Computed values

With HSE06+D3, we obtain for MgAl2S4 (magnesium aluminum sulfide) [R-3m, rhombohedral] an enthalpy of formation of -1.3 eV atom⁻¹.
Calculations on PuFeAl [C2/m] with r2SCAN yield an enthalpy of formation of -0.2 eV atom⁻¹.
Calculations on YNi5 [P6/mmm] with r2SCAN yield an enthalpy of formation of -0.3 eV atom⁻¹. Measurements on YNi5 (P6/mmm) find a formation enthalpy of -204.6 kJ/mol, or -0.3534 eV/atom (298 K, experimental value quoted from Pasturel et al.).
With r2SCAN, we obtain for intermetallic ScW2Al4 [I4/mmm, tetragonal] an enthalpy of formation of -0.3 eV atom⁻¹.
With r2SCAN+rVV10, we obtain for intermetallic AcIr2Al5 [Immm, orthorhombic] an enthalpy of formation of -0.8 eV atom⁻¹.
With r2SCAN, we obtain for CsCuHfTe3 (cesium copper hafnium telluride) [P21/m, monoclinic] an enthalpy of formation of -0.9 eV atom⁻¹.
With r2SCAN+rVV10, we obtain for TaNi2Te2 (tantalum nickel telluride) [Pnma, orthorhombic] an enthalpy of formation of -0.4 eV atom⁻¹.
Calculations on ordered Ga0.75Al0.25N [Cm, monoclinic] with B3LYP yield an enthalpy of formation of -0.8 eV atom⁻¹.
Calculations on ordered Hf0.25Zr0.75N [R-3m, rhombohedral] with PBEsol yield an enthalpy of formation of -1.9 eV atom⁻¹.
Calculations on Ca(BrO3)2·H2O [P21/c, monoclinic] with r2SCAN0 yield an enthalpy of formation of -0.7 eV atom⁻¹.
Calculations on LaGaSe2 [R-3m] with r2SCAN yield an enthalpy of formation of -1.4 eV atom⁻¹.
With r2SCAN, we obtain for HfMnSi (hafnium manganese silicide) [Pnma, orthorhombic] an enthalpy of formation of -0.7 eV atom⁻¹.
Calculations on Ag2CdGeSe4 [Pna21] with r2SCAN yield an enthalpy of formation of -0.4 eV atom⁻¹.
With r2SCAN+rVV10, we obtain for TlCuTiS3 (thallium copper titanium sulfide) [Cmc21, orthorhombic] an enthalpy of formation of -1.0 eV atom⁻¹.
With r2SCAN, we obtain for Ge1 N2 Sc3 [P63/mmc, hexagonal] an enthalpy of formation of -1.7 eV atom⁻¹.
With r2SCAN+rVV10, we obtain for intermetallic MnGa2 [P-1, triclinic] an enthalpy of formation of -0.1 eV atom⁻¹.
Calculations on intermetallic W3Al [Pm-3n, cubic] with r2SCAN yield an enthalpy of formation of -0.1 eV atom⁻¹.
With r2SCAN, we obtain for ScNbO4 [Cmmm] an enthalpy of formation of -3.3 eV atom⁻¹.
Calculations on Li2HfO3 (lithium hafnium oxide) [C2/c, monoclinic] with r2SCAN yield an enthalpy of formation of -3.0 eV atom⁻¹. Experimentally, it has a formation enthalpy of -1774 kJ/mol (monoclinic, 298 K).
Calculations on Sb1 Se3 Y1 [P21/m, monoclinic] with r2SCAN+rVV10 yield an enthalpy of formation of -1.2 eV atom⁻¹.
Calculations on SrSnS3 (strontium tin sulfide) [Pnma, orthorhombic] with HSE06+D3 yield an enthalpy of formation of -1.4 eV atom⁻¹.
With r2SCAN, we obtain for Sc5MoN6 (scandium molybdenum nitride) [P-1, triclinic] an enthalpy of formation of -1.9 eV atom⁻¹.
Calculations on PTeSe3 [R3m] with r2SCAN+rVV10 yield an enthalpy of formation of 0.2 eV atom⁻¹.
With HSE06+D3, we obtain for Br2 Cl1 Sc1 [C2/m, monoclinic] an enthalpy of formation of -2.1 eV atom⁻¹.